{"formula": "Ta3Au5", "sg": "P4/mmm", "xc": "rSCAN", "theoretical energy band gap [eV]": 0.00}
{"formula": "Sr4Ti3O10", "sg": "I4/mmm", "case": "+4.5% shear strain between [110] and [001]", "xc": "HSE", "theoretical energy band gap [eV]": 3.30, "lab value": "Sr4Ti3O10 (I4/mmm): band gap = 3.39 eV (film, 49.3 nm, in the basal plane, ellipsometry and reflectivity)"}
{"formula": "Rh3Ni3Ag2Al8", "sg": "P4/mmm", "xc": "HSEsol", "theoretical energy band gap [eV]": 0.00}
{"formula": "Ga3N2P", "sg": "R32", "case": "on the lattice of Ga3N2As", "xc": "HSE", "theoretical energy band gap [eV]": 2.87}